| formula | space group | system | functional | remark | result | lab value |
|---|---|---|---|---|---|---|
| monoclinic Nb₄AlN₅ | C2/m | - | PET-OMat-S (machine-learned potential) | - | isotropic shear modulus μ (Hill approximation) 122.0 GPa; isotropic Young's modulus in the Voigt–Reuss–Hill (VRH) scheme 315.7 GPa; Poisson's ratio (Voigt–Reuss–Hill average) 0.294; longitudinal sound velocity vl (polycrystalline) 7.530 km/s; polycrystalline shear wave velocity 4.065 km/s; θD from elastic constants 616.0 K | - |
| 2H-silver | - | - | EAM (force field) | - | isotropic shear modulus μ (Hill approximation) 30.08 GPa; isotropic Young's modulus in the Voigt–Reuss–Hill (VRH) scheme 82.36 GPa; c11 152.6 GPa; c12 92.86 GPa; c13 68.86 GPa; c33 177.9 GPa | Ag (Fm-3m): shear modulus = 28.6 GPa; Ag (fcc, Fm-3m): Young's modulus = 82.7 GPa |
| Sc2ReO5 | P4/n | - | MACE-MPA-0 (machine-learned potential) | doubtful: the cell is unstable against strain in DFT | isotropic shear modulus μ (Hill approximation) 33.37 GPa; isotropic Young's modulus in the Voigt–Reuss–Hill (VRH) scheme 91.77 GPa; c11 208.0 GPa; c12 86.81 GPa; c13 69.45 GPa; c33 236.6 GPa | - |
| α-PbO2-type SnO2 | Pbcn | - | PET-OMat-S (machine-learned potential) | - | isotropic shear modulus μ (Hill approximation) 77.32 GPa; isotropic Young's modulus in the Voigt–Reuss–Hill (VRH) scheme 200.9 GPa; Poisson's ratio (Voigt–Reuss–Hill average) 0.299; longitudinal sound velocity vl (polycrystalline) 6.326 km/s; polycrystalline shear wave velocity 3.386 km/s; θD from elastic constants 486.9 K | SnO2 (P42/mnm): shear modulus = 101.8 GPa (single crystal, average of measured elastic constants), Young's modulus = 230 GPa (typical, dense ceramic), Poisson's ratio = 0.29 (single crystal, Voigt-Reuss-Hill average of ultrasonic elastic constants), longitudinal speed of sound = 6.91 km/s (polycrystal, ultrasonic); SnO2 (cassiterite, P42/mnm): transverse speed of sound = 3.4 km/s (mean value for mineral); SnO2 (rutile, P42/mnm): Debye temperature = 554.8 K (298 K, from elastic constants, Hill average of measured single-crystal constants) |
| tetragonal La₂VAlO₆ | P4/mmm | - | PET-OMat-S (machine-learned potential) | - | isotropic shear modulus μ (Hill approximation) 88.99 GPa; isotropic Young's modulus in the Voigt–Reuss–Hill (VRH) scheme 228.0 GPa; c11 305.8 GPa; c12 115.8 GPa; c13 111.2 GPa; c33 276.3 GPa | - |
| tetragonal PbTiO₂Se | P4/mmm | on the lattice of PbTiO2S | MACE-MPA-0 (machine-learned potential) | - | isotropic shear modulus μ (Hill approximation) 58.84 GPa; isotropic Young's modulus in the Voigt–Reuss–Hill (VRH) scheme 154.2 GPa; c11 268.8 GPa; c12 136.3 GPa; c13 50.74 GPa; c33 227.3 GPa | - |
| rhombohedral ScIn₂GaO₆ | R3 | - | SevenNet-l3i5 (machine-learned potential) | - | isotropic shear modulus μ (Hill approximation) 65.48 GPa; isotropic Young's modulus in the Voigt–Reuss–Hill (VRH) scheme 173.5 GPa; c11 278.8 GPa; c12 142.7 GPa; c13 108.3 GPa; c33 226.0 GPa | - |
| Si | Ia-3 | - | LDA | doubtful | isotropic shear modulus μ (Hill approximation) 61.04 GPa; isotropic Young's modulus in the Voigt–Reuss–Hill (VRH) scheme 149.5 GPa; Poisson's ratio (Voigt–Reuss–Hill average) 0.224; hardness (Vickers, empirical estimate) 9.217 GPa; longitudinal sound velocity vl (polycrystalline) 8.095 km/s; polycrystalline shear wave velocity 4.827 km/s | Si (Fd-3m): shear modulus = 64.5 GPa, Young's modulus = 170 GPa, microindentation hardness = 1150 kgf/mm², longitudinal speed of sound = 8.47 km/s; Si (diamond, Fd-3m): transverse speed of sound = 5845 m/s, or 5.845 km/s (298 K); Si (phase not stated): Poisson's ratio = 0.22 (isotropic average) |
| CdBe4SSe4 | Imm2 | - | PET-MAD-S 1.6 (machine-learned potential) | - | isotropic shear modulus μ (Hill approximation) 42.94 GPa; isotropic Young's modulus in the Voigt–Reuss–Hill (VRH) scheme 107.8 GPa; Poisson's ratio (Voigt–Reuss–Hill average) 0.256; longitudinal sound velocity vl (polycrystalline) 5.433 km/s; polycrystalline shear wave velocity 3.112 km/s; θD from elastic constants 388.6 K | - |
| rhombohedral BiRuO₃ | R3c | - | MACE-MPA-0 (machine-learned potential) | - | isotropic shear modulus μ (Hill approximation) 36.33 GPa; isotropic Young's modulus in the Voigt–Reuss–Hill (VRH) scheme 99.24 GPa; c11 211.5 GPa; c12 155.1 GPa; c13 92.71 GPa; c33 116.0 GPa | - |
| simple cubic arsenic | - | - | PET-MAD-S 1.6 (machine-learned potential) | - | isotropic shear modulus μ (Hill approximation) 27.76 GPa; isotropic Young's modulus in the Voigt–Reuss–Hill (VRH) scheme 73.88 GPa; c11 159.0 GPa; c12 29.65 GPa; c44 14.45 GPa | As (R-3m): Young's modulus = 75.8 GPa |
| cubic Ni₄GeS₈ | F-43m | - | PET-OMat-S (machine-learned potential) | - | isotropic shear modulus μ (Hill approximation) 18.64 GPa; isotropic Young's modulus in the Voigt–Reuss–Hill (VRH) scheme 50.58 GPa; c11 90.84 GPa; c12 33.24 GPa; c13 52.59 GPa; c33 72.00 GPa | - |